Simulation summary

DFT-PBEsol gives zinc telluride (space group P6<sub>3</sub>mc, no. 186) an a-axis lattice constant of 4.288 Å and a lattice parameter c of 21.06 Å.

PBE+D3 predicts that a neutral missing S atom (v<sub>S</sub>) in a sheet of tin disulfide (supercell of 36 atoms) (remark: doubtful) has an EA of 5.38 eV.

DFT-HSE06 predicts that a (110) slab of aluminum arsenide (film thickness 6.0 Å) has a calculated direct gap E<sub>g</sub>,dir of 1.158 eV. In experiments on bulk AlAs (zincblende, F-43m), the smallest direct gap is 3.03 eV (300 K, excitonic gap, high impurity content, photoluminescence).

DFT-PBEsol gives a (110) slab of WMoSi<sub>4</sub> (space group C2/m, no. 12) (film thickness 8.9 Å) a γ<sub>surf</sub> of 2.47 J/m^2.

DFT-r2SCAN gives a (010) slab of YSc<sub>2</sub>In<sub>2</sub>N<sub>5</sub> (space group Imm2, no. 44) (film thickness 9.2 Å) an EA of 2.63 eV.

DFT-PBEsol gives Na3BaSr2P3 (space group Amm2) a bulk modulus B of 39 GPa.

HSEsol predicts that rhombohedral bismuth ferrite has a calculated largest E<sub>g</sub> near the Fermi energy of 3.439 eV, a calculated energy gap between occupied and unoccupied states of 3.439 eV and a highest spin moment of any atom of 3.916 μB. Measurements on it find an ordered moment of 3.7 μB (perovskite, for Fe, neutron diffraction).

DFT-r2SCAN predicts that cadmium telluride has an a-axis lattice constant of 6.558 Å. Experimentally, it has a = 6.46 Å (diamond-like).

DFT-PBEsol predicts that YSc<sub>3</sub>GaN<sub>5</sub> (space group P1, no. 1) has a calculated band-gap energy of 0.38 eV.

HSEsol predicts that the (010) surface of brannerite-type CdV2O6 (space group C2/m) (7.1 Å film) has an IP of 8.05 eV.

WC predicts that the (100) surface of HfTiO4 (space group I-4m2) (3.9 Å film) has a γ<sub>surf</sub> of 0.78 J/m^2.

SevenNet-l3i5 (machine-learned potential) gives InAlO<sub>3</sub> (space group R3c, no. 161) an E<sub>form</sub> of -2.23 eV/atom.

DFT-PBEsol gives an As atom occupying a Ge lattice site (As<sub>Ge</sub>) in YCo<sub>2</sub>Ge<sub>2</sub> (space group I4/mmm, no. 139) (1 out of 10) an a-axis lattice constant of 3.899 Å, a lattice parameter c of 10.02 Å, a mean distance between the dopant and its 5 nearest neighbours of 2.349 Å and a relative change in mean atomic volume of -0.102 %.

DFT-HSE06 gives the (010) surface of Ge5STe4 (space group Cm) (6.1 Å film) an IP of 4.89 eV.

revPBE predicts that a (001) slab of rock-salt zirconium nitride (film thickness 13.7 Å) has a calculated band-gap energy of 0.00 eV. When bulk ZrN (Fm-3m) is measured, the band gap is 0 eV (a metal, no gap).

DFT-PBEsol predicts that Nb substituting for Zr in Zr4H7O (space group P-43m) (1 in 8) has a density of states within about 0.4 eV of the Fermi energy of 0.347 states/eV per atom.